Simulation summary

Y5Mo2O12 [C2/m] was studied in r²SCAN with the gap of HSE06, with independent particles, where its thin-film extinction coefficient (k) at λ = 193 nm equals 0.45 and its real part of the film's complex refractive index at 193 nm equals 2.11.
Within r²SCAN, ScMg₂Ge₂ [#164] is found to have a root-mean-square Fermi speed ⟨v_F²⟩^(1/2) of 6.66 10⁵ m/s, an ω_p (E ∥ a) of 4.34 eV, a plasma frequency along the b axis of 4.34 eV and a c-axis plasma energy ħω_p of 4.70 eV.
CuMg₂AlSe₄ [#121] was studied in Boltzmann equation in r²SCAN+rVV10, where its wave-like tunneling fraction of the lattice thermal conductivity at room temperature from the Boltzmann transport equation with r2SCAN equals 2.15 %, its ratio of κ_L in the most conductive direction to that in the least conductive at room temperature (Boltzmann transport, r²SCAN) equals 1.03, its κ_lat along the lowest-conductivity axis (T = 300 K, BTE, r²SCAN) equals 5.82 W/m-K, its mean relative phonon linewidth at room temperature (BTE, r2SCAN) equals 1.53 % and its average κ_lat (r2SCAN+vdW, 300 K) equals 5.9 W/m-K.
YThAs₂(001) surface [#141] was studied in r²SCAN+rVV10, where its surface energy σ equals 0.97 J/m².
InGeTe₃ [#162] was studied in Boltzmann equation in r²SCAN+rVV10, where its wave-like tunneling fraction of the lattice thermal conductivity at room temperature from the Boltzmann transport equation with r2SCAN equals 6.00 %, its ratio of κ_L in the most conductive direction to that in the least conductive at room temperature (Boltzmann transport, r²SCAN) equals 2.96, its κ_lat along the lowest-conductivity axis (T = 300 K, BTE, r²SCAN) equals 0.76 W/m-K, its mean relative phonon linewidth at room temperature (BTE, r2SCAN) equals 2.70 % and its average κ_lat (r2SCAN+vdW, 300 K) equals 1.8 W/m-K. In the lab, InGeTe3 (R-3) shows a thermal conductivity of 0.78 W/(m K) (polycrystal, 295 K, laser flash with Dulong-Petit heat capacity).
Within r²SCAN with the coupling to phonons, LiCu2Si [Fm-3m] is found to have an electronic heat capacity coefficient γ_el (r2SCAN functional) of 2.61 mJ/(mol K²).
Within r²SCAN+rVV10, AgAuTe₄(010) surface [#13] is found to have a surface energy σ of 0.36 J/m².
CaSnO3 [R-3] was studied in HSE06+D3, where its calculated bandgap energy equals 5.02 eV. In the lab, CaSnO3 (R-3) shows a band gap of 4.4 eV (powder, optical absorption).
Within r²SCAN, PdPt₈ [#139] (remark: the magnetic order is undecided) is found to have a total magnetic moment per atom of 0.34 μ_B/atom.
Within r²SCAN, Sr₃MoO₆ [#36] (remark: without LO-TO splitting) is found to have a highest-frequency Γ mode without LO–TO splitting of 903 1/cm.
LiCu2O2 [Pnma] was studied in r²SCAN with the gap of HSE06, with independent particles, where its thin-film extinction coefficient (k) at λ = 365 nm equals 0.41 and its real part of the film's complex refractive index at 365 nm equals 3.02.
ordered Hf₀.₁₂₅Zr₀.₈₇₅ [#187] was studied in r²SCAN, where its orientationally averaged coefficient of linear thermal expansion α_L at room temperature from fully quasiharmonic r²SCAN calculations equals 6.7 ppm/K, its r²SCAN fraction of the positive part of CTE(300 K) compensated by modes with γ_i < 0 equals 0.00 % and its Young's modulus times the square of the r2SCAN mean linear thermal expansion coefficient at room temperature equals 4.8 J/(m³ K²).
KBaGa [#164] (wavelength: 633, thickness: 10) was studied in GGA-PBEsol, where its CIELAB yellow-blue coordinate b* equals 12, its C* (CIE L*C*h) equals 12, its solar absorptance α_s (flat surface) equals 48 %, its light transmittance τ_v of a layer of thickness 10 nm under daylight illumination equals 54 %, its width of the hyperbolic energy window equals 0.00 eV and its ΔR between polarizations at 633 nm equals 22 points.
Ca₂Ge₃O₈ [#12] was studied in r²SCAN (remark: without LO-TO splitting), where its highest-frequency Γ mode without LO–TO splitting equals 706 1/cm.
Within HSE06, HgP₂ [#194] is found to have a calculated minimum direct energy gap of 0.58 eV.
Mg₂TaN₃ [#36] was studied in G0W0 from r²SCAN (with r²SCAN's spin-orbit coupling added), where its calculated minimum direct band gap (G0W0+SOC) equals 4.80 eV and its smallest vertical gap minus band gap by single-shot GW including spin-orbit effects equals 0.19 eV.
Tm₂MgC [#166] was studied in r²SCAN, where its formation enthalpy equals -0.38 eV per atom.
Li₆Mg(35-81) surface [#148] was studied in r²SCAN (remark: perhaps lowered by a distortion), where its surface energy σ equals 0.59 J/m².
Within r²SCAN+rVV10, at 0 K, by one route, Zn₃Mn₉O₁₆ [#115] is found to have a P_sp of 0 μC cm⁻².
Cs₂Ag₂HfS₄ [#132] was studied in r²SCAN+rVV10, where its total magnetic moment per atom equals 0.00 μ_B/atom.
ZrMo₇(111) surface [#123] was studied in r²SCAN, where its surface energy σ equals 3.03 J/m².
Mn₃Co₈Si₅ [#221] was studied in r²SCAN, with independent particles, where its thin-film extinction coefficient (k) at λ = 365 nm equals 3.01 and its real part of the film's complex refractive index at 365 nm equals 3.25.
MgAuGa [#189] was studied in r²SCAN, where its calculated bandgap energy equals 0.00 eV.
Ca3Bi2O [Cmcm] was studied in r²SCAN, where its mean atomic volume equals 26.7 A^3/atom.
Within r²SCAN, Sc₂OSe₂ [#14] is found to have a formation enthalpy of -2.52 eV per atom.
CrB-type TaB(001) surface was studied in r²SCAN, where its work function φ equals 3.60 eV. Experimentally, TaB (Cmcm) has a work function of 2.89 eV.
MnFeAs(20-21) surface [#189] was studied in r²SCAN, where its surface energy σ equals 0.99 J/m².
CaNi₂Si₂ [#139] was studied in r²SCAN, where its minimum over directions of the phonon-limited resistivity ρ at room temperature (r2SCAN, with SOC correction if any) equals 12.32 micro-ohm cm.
Co₆Si₂B [#189] was studied in r²SCAN, with independent particles, where its thin-film extinction coefficient (k) at λ = 193 nm equals 2.02 and its real part of the film's complex refractive index at 193 nm equals 2.29.
Within HSE06, ordered IrBr₀.₅Cl₂.₅ [#8] is found to have a calculated minimum direct energy gap of 3.27 eV.
Within r²SCAN+D4, alpha-MoO₃ is found to have a bulk modulus of 54 GPa.
Sr₄Cu₂O₇ [#14] was studied in HSE06, where its formation enthalpy equals -1.94 eV per atom.